MACE-MPA-0 (machine-learned potential) predicts that Cu3Ni4Co3 in P3m1, #156 (ε_biax = +2% in the (0001) plane) has a ΔE vs. the undeformed cell of 9.843 meV/atom and a half-trace of the in-plane stress tensor (compression negative) of 6.683 GPa.
DFT (PBEsol) predicts that layered lithium nickelate (ε_biax = +2.4% in the (0001) plane) has a calculated band gap of 0.00 eV. When unstrained LiNiO2 (R-3m) is measured, the band gap is 0.4 eV (powder).
DFT (PBEsol) predicts that ZnTeO4 in F-43m has an effective mass of electrons of 0.28 m_0.
DFT (PBE) gives GeHfO3 in Pm-3m, #221 (pressurized to 3 GPa) a V/N of 13.3 Å³ per atom.
DFT (PBE) gives NaBiO2 in C2/c (+0.75% uniaxial strain along [001]) a unit-cell edge length a of 7.356 Å, a b-axis lattice constant of 7.286 Å, a unit-cell parameter c of 6.027 Å, a volumetric mass density of 6.800 g cm⁻³, a mean nearest-neighbour distance of 2.223 Å and a shortest Bi–X distance (X in the first shell) of 2.141 Å. Experiment gives NaBiO2 (C2/c) a = 7.392, b = 7.255, c = 5.882 Å (diffraction, on the paper's own axes).
DFT-LDA predicts that AlInSc2N4 in Pmmm, #47 (remark: without LO-TO splitting) has a top zone-centre optical mode of 668 cm⁻¹.
DFT (r2SCAN) predicts that Cd4SSe2Te in Pm, #6 (ε_biax = -2% in the (001) plane) has a V/N of 29.0 Å³ per atom.
SevenNet-l3i5 (machine-learned potential) predicts that Co6TaAl in P4/mmm, #123 has an elastic tensor component C44 of 112.2 GPa, a ν (Hill average) of 0.345, a vL (polycrystal) of 5.472 km/s, a transverse sound velocity vt of the polycrystalline aggregate of 2.660 km/s and a θD^el of 391.2 K.
DFT (PBEsol) predicts that Mn3O4 in I41/amd (+1% biaxial strain in the (100) plane) (remark: not the ground state) has a magnetic moment of 1.84 μ_B/atom. Experiment gives unstrained Mn3O4 (body-centred tetragonal, I41/amd) a saturation moment per atom of 0.264 μB.
DFT (PBEsol) predicts that HfErC4 in Pmmm, #47 (ε_biax = +0.5% in the (010) plane) has a unit-cell edge length a of 2.719 Å, a b-axis lattice constant of 3.619 Å, a unit-cell parameter c of 6.166 Å, a volumetric mass density of 10.78 g cm⁻³, a mean nearest-neighbour distance of 1.889 Å and a shortest Hf–X distance (X in the first shell) of 2.382 Å.
LAK gives Cd3S2Se in I-4m2, #119 a V/N of 27.8 Å³ per atom.
DFT-LDA gives MoSeTe in R3m, #160 (ε_biax = +2% in the (0001) plane) a ΔE vs. the undeformed cell of 9.605 meV/atom and a half-trace of the in-plane stress tensor (compression negative) of 3.555 GPa.
DFT (r2SCAN) gives AgAuMg2 in Fm-3m, #225 a DOS within ~0.2 eV of EF of 0.255 states/eV per atom and an average Fermi velocity of 13.31 10⁵ m/s.
DFT (PBE) predicts that La2CoFeO6 in P4/mmm has a magnetic moment of 0.45 μ_B/atom.
DFT (PBE) gives Al2Tl in P-3m1, #164 a volumetric mass density of 6.492 g cm⁻³, a mean nearest-neighbour distance of 2.959 Å, a unit-cell edge length a of 3.144 Å, a unit-cell parameter c of 7.718 Å and a ⟨d⟩ from the Tl site to its 12 NNs of 3.220 Å.
PBEsol+D3(BJ) gives Ga4TeSeS2 in P3m1 a calculated band gap of 0.16 eV.
PBE0@PBE predicts that a two-dimensional crystal of tungsten(IV) selenide has an IP of 5.64 eV.
DFT (PBEsol) predicts that RuSi2 in Fm-3m, #225 (in the CoSi2 lattice) has a DOS within ~0.2 eV of EF of 0.585 states/eV per atom and an average Fermi velocity of 6.623 10⁵ m/s.
DFT (PBE) gives W2CdMgO8 in P2, #3 a V/N of 12.2 Å³ per atom.
PET-OMat-S (machine-learned potential) gives MoZrH in Amm2, #38 a lowest zone-center optical phonon frequency (negative if imaginary) of 158.5 cm⁻¹.
DFT-LDA gives niobium mononitride in Fm-3m, #225 (in the ZrN lattice) a DOS within ~0.2 eV of EF of 0.515 states/eV per atom, an average Fermi velocity of 7.915 10⁵ m/s, a GH of 98.41 GPa, an E_VRH of 254.0 GPa, an elastic tensor component C11 of 408.4 GPa and an elastic tensor component C12 of 98.70 GPa. As measured, unstrained NbN (Fm-3m) has a shear modulus of 165 GPa (Voigt average of elastic constants measured by neutron scattering), a Young's modulus of 400 GPa (sound velocity), a C11 of 608 GPa (295 K, neutron scattering) and a C12 of 134 GPa (295 K, neutron scattering).
DFT (PBEsol) gives HgCdTe2 in P3m1, #156 a unit-cell edge length a of 4.586 Å, a unit-cell parameter c of 7.516 Å, a volumetric mass density of 6.892 g cm⁻³, a mean nearest-neighbour distance of 2.809 Å, a shortest Hg–X distance (X in the first shell) of 2.816 Å and a longest Hg bond length in the first coordination shell of 2.823 Å.
DFT (PBE) gives Cd4SbB3O10 in Cm, #8 (-3% biaxial strain in (010), no Poisson relaxation) a half-trace of the in-plane stress tensor (compression negative) of -6.960 GPa.
PET-OMat-S (machine-learned potential) gives BaTiPCl in R3m a heat of formation of -1.19 eV/atom.